Computed values

At the PET-OMat-S (machine-learned potential) level, monoclinic Ba2Sr2Hg3Ga (Pm) (m/n superlattice, m = 2, n = 2) shows a formation energy of -0.44 eV per atom.
At the DFT-r2SCAN level, delafossite CuInO2 (R-3m) shows a volume of 13.7 Å³ per atom. Experimentally, it has a volume of 13.60 Å³/atom (diffraction).
According to PBEsol+DMFT, cubic KFeO3 (Pm-3m) has a largest lasting moment of a d shell in the paramagnet of 2.960 μB and a largest instantaneous moment of a d shell of 3.232 μB.
At the vdW-DF-cx level, cubic perovskite CaNbO3 (Pm-3m) shows a density of states within about 0.4 eV of the Fermi level of 0.238 states/eV per atom.